Simulation summary

compound; symmetry; case; expt.; theory; remark; result
L12 Fe3Pt; Pm-3m; -1% biaxial strain in the (001) plane; unstrained Fe3Pt (ordered fcc, Pm-3m): ordered moment = 2.7 μB (for Fe); PBE; -; "near-Fermi-level density of states (DOS, window half-width ≈ 0.2 eV) 1.067 states/eV per atom; average Fermi velocity 2.903 10⁵ m/s; spin polarisation near the Fermi level -63.79 %; maximum local spin moment 2.700 Bohr magnetons; strain energy 0.404 meV atom⁻¹; half-trace of the in-plane stress tensor (compression negative) -0.795 GPa"
MnBi2S2Te2; -; sheet; -; HSE06; doubtful; ionisation energy 4.8 eV
GeSnSi4N8; P1; +2.4% uniaxial strain along [100]; -; PBEsol; -; "lattice constant a 5.913 Å; b lattice parameter 5.798 Å; cell length c 5.794 Å; density 4.537 g cm⁻³; mean distance to the closest neighbouring atom 1.770 Å; minimum first-shell distance around Si 1.703 Å"
WMoTe4; P-6m2; at 1 GPa; -; r2SCAN+rVV10; -; calculated smallest direct gap 1.002 eV
SrPbZr2O6; Pmm2; -; -; PBE; -; "density 6.420 g cm⁻³; mean distance to the closest neighbouring atom 2.162 Å; lattice constant a 4.158 Å; b lattice parameter 8.349 Å; cell length c 4.272 Å; mean distance between the zirconium site and the 5 closest atoms 2.081 Å"
Ti3TaSi8; Cm; -; -; PBEsol; -; "lattice constant a 7.045 Å; b lattice parameter 7.164 Å; cell length c 6.953 Å; density 5.372 g cm⁻³; mean distance to the closest neighbouring atom 2.492 Å; interaxial angle β in the conventional cell 104.7 °"
ZrNbTi2O8; C222; +2.4% biaxial strain in the (010) plane; -; PBE; doubtful: the average over energy may be far from the value at the Fermi level itself, and can even change the other way; near-Fermi-level density of states (DOS, window half-width ≈ 0.4 eV) 0.348 states/eV per atom
FeSi-type RuSi; P213; -; -; PET-OMAD-S (machine-learned potential); -; "G_Hill 90.72 GPa; Young's modulus E in the Hill approximation 236.9 GPa; single-crystal elastic constant C11 285.0 GPa; single-crystal elastic constant C12 162.4 GPa; single-crystal elastic constant C44 118.0 GPa"
MnSi; P63/mmc; started as NiAs type; MnSi (P213): volume = 11.82 Å³/atom (diffraction); SevenNet-l3i5 (machine-learned potential); -; volume 12 Å³ per atom
BaEuAl8; Cmmm; -; -; PET-OMat-S (machine-learned potential); -; bulk modulus 54 GPa
HfZrSnS6; P3m1; -2% biaxial strain in the (0001) plane; -; HSE06@PBE; -; calculated smallest direct gap 2.359 eV
KNaH2S2; Pm; -1.5% biaxial strain in the (001) plane; -; GW (G0W0@LDA); -; calculated smallest direct gap 4.951 eV
Ag2CoAl; P3m1; -; -; LDA (VWN); doubtful; net magnetic moment μ 0.2 Bohr magnetons per atom
VPt3; Pm-3m; -; volume = 14.59 Å³/atom (diffraction); PBE; -; volume 15 Å³ per atom
GaAlAsSb; P3m1; -1% uniaxial strain along [1-100]; -; PBE; -; "lattice constant a 4.201 Å; cell length c 20.76 Å; density 4.575 g cm⁻³; mean distance to the closest neighbouring atom 2.552 Å; minimum first-shell distance around Al 2.491 Å; longest Al bond length in the first coordination shell 2.690 Å"
LiLa2RuO6; P21/c; -0.75% biaxial strain in the (010) plane; -; PBE; -; electron band mass 1.54 m₀